Simulation summary

formula; space group; case; functional; remark; highest zone-center phonon frequency [cm-1]; experiment
calcite-type ScBO3; R-3c; -; DFT (PBEsol); without LO-TO splitting; 1216; -
anti-CdI2-type Ag2F; -; -; DFT (PBEsol); without LO-TO splitting; 261; -
sulvanite Cu3NbTe4; P-43m; -; PET-OMAD-S (machine-learned potential); without LO-TO splitting; 256; -
tetragonal TiTaAl2; P4/mmm, tetragonal; -; DFT (PBEsol); without LO-TO splitting; 311; -
trigonal ordered Cd0.5Mg0.5S0.5Se0.5; P3m1, trigonal; -; PET-OMAD-S (machine-learned potential); without LO-TO splitting; 325; -
xenotime-type LuAsO4; -; -; DFT (PBEsol); without LO-TO splitting; 867; highest zone-centre phonon 905 cm⁻¹ (polarised Raman)
hexagonal KSnAs; P6_3mc, hexagonal; -; DFT (PBEsol); without LO-TO splitting; 216; -
gamma TiAl; -; external pressure of 20 GPa; MACE-MPA-0 (machine-learned potential); without LO-TO splitting; 368; -
B1 NbC; -; -; DFT (PBEsol); without LO-TO splitting; 542; zone-centre TO phonon 17 THz (zone-centre optical mode, TO and LO not distinguished)
trigonal La2O2Se; P-3m1, trigonal; uniaxial strain ε = +2.25% along [0001]; DFT (PBEsol); without LO-TO splitting; 372; -
trigonal PbAs2O6; P-31m, trigonal; -; DFT (PBEsol); without LO-TO splitting; 713; -
rock salt NaCl; Fm-3m, cubic; (001) in-plane biaxial strain of +0.75%; DFT (LDA); without LO-TO splitting; 200; NaCl (Fm-3m): highest zone-centre phonon 164 cm⁻¹ (film, far-infrared transmission)
tetragonal PbTiO3; P4mm, tetragonal; external pressure of 8 GPa; DFT (PBEsol); without LO-TO splitting; 593; PbTiO3 (tetragonal perovskite, P4mm) at ambient pressure: highest zone-centre phonon 626.8 cm⁻¹ (ceramic, 300 K, unpolarised Raman)
tetragonal TaTiWC3; I4mm, tetragonal; -; DFT (PBEsol); without LO-TO splitting; 714; -
InCu2Sb; P-6m2; -; DFT (PBEsol); without LO-TO splitting; 235; -
A15 V3Sb; Pm-3n; -; PET-OMAD-S (machine-learned potential); without LO-TO splitting; 276; -
hcp Re; -; (10-10) in-plane biaxial strain of +3%; DFT (PBEsol); without LO-TO splitting; 115; -
B2 ScZn; -; -; PET-OMAD-S (machine-learned potential); without LO-TO splitting; 202; -
tetragonal Sr2ZnN2; I4/mmm, tetragonal; -; DFT (PBEsol); without LO-TO splitting; 663; -
CaMg2As2; P-3m1; +0.75% biaxial strain in the (0001) plane; DFT (PBEsol); without LO-TO splitting; 272; -
2H-SiC; -; (10-10) in-plane biaxial strain of -1.5%; GFN1-xTB (tight binding); without LO-TO splitting; 748; unstrained SiC (3C (zinc blende), F-43m): highest zone-centre phonon 797.5 cm⁻¹ (292 K, FTIR reflectance)
cubic Ag2O; -; external pressure of 12 GPa; DFT (PBEsol); without LO-TO splitting; 670; Ag2O (Pn-3m) at ambient pressure: highest zone-centre phonon 540 cm⁻¹ (powder, 300 K, far-infrared absorption)
rhombohedral ZnCS3; R-3c, rhombohedral; -; MACE-MPA-0 (machine-learned potential); without LO-TO splitting; 855; -
tetragonal NaMgAs; P4/nmm, tetragonal; -; PET-OMAD-S (machine-learned potential); without LO-TO splitting; 309; -